Calculated properties

Ni (I4/mmm)
functional: DFT (PBEsol)
V/N: 11 A^3/atom
measured: Ni (Fm-3m): volume = 10.94 Å³/atom (diffraction)

C2H10BN (P21/c), at 3 GPa
functional: SevenNet-l3i5+D3(BJ) (machine-learned potential)
V/N: 7 A^3/atom

PbGe2Cl6 (C2/m, no. 12), -3% axial strain in the [100] direction
functional: r²SCAN+rVV10
V/N: 31 A^3/atom

WCrSi4C6 (P3m1, no. 156), +1.6% biaxial strain parallel to (0001)
functional: DFT (PBEsol)
mean density of states in a window of roughly ±0.4 eV centred on EF: 0.255 states/eV per atom
spin polarization ratio near the Fermi energy: 13.97 %
highest spin magnetic moment among all atomic sites: 1.867 μ_B
E_strain: 8.305 meV/atom
average in-plane stress (tensile positive): 7.693 GPa

MgBe2Zn2S5 (R3m, no. 160), -2% biaxial strain parallel to (10-10)
functional: DFT (PBEsol)
V/N: 17 A^3/atom

AlSH (P-6m2, no. 187)
functional: TM
calculated electronic band gap: 0.0 eV

Ba2HfO4 (I4/mmm)
functional: r2SCAN meta-GGA
V/N: 17 A^3/atom

HfCo4Ge3 (I4/mmm, no. 139)
functional: PET-OMat-S (machine-learned potential)
remark: without LO-TO splitting
highest-frequency Γ mode without LO–TO splitting: 257 cm⁻¹

C6H3I3 (P212121, no. 19), under 6 GPa
functional: PET-MAD-S 1.6+D3(BJ) (machine-learned potential)
lowest ω_opt(Γ) (< 0 if imaginary): 39.13 cm⁻¹

HfAu8 (I4/mmm, no. 139)
functional: HSE06 hybrid DFT
mean density of states in a window of roughly ±0.2 eV centred on EF: 0.367 states/eV per atom

VPb (P213)
functional: BEEF-vdW
formation energy from the elements: 0.6 eV/atom

BaMnAlIn2 (P4/mmm, no. 123)
functional: rMS-RPBEl
mean density of states in a window of roughly ±0.2 eV centred on EF: 0.436 states/eV per atom

ordered ZnSe0.25S0.25Te0.5 (I-4, no. 82)
functional: r2SCAN meta-GGA
formation energy from the elements: -0.7 eV/atom

PdNiSn (P4/nmm, no. 129)
functional: r²SCAN+rVV10
mean density of states in a window of roughly ±0.2 eV centred on EF: 0.243 states/eV per atom

NbPt4S6Se4 (P3m1, no. 156), +2.4% axial strain in the [11-20] direction
functional: rev-vdW-DF2
V/N: 20 A^3/atom

CoNiCu3Al5 (Cm, no. 8)
functional: PET-OMat-S (machine-learned potential)
lowest ω_opt(Γ) (< 0 if imaginary): 101.4 cm⁻¹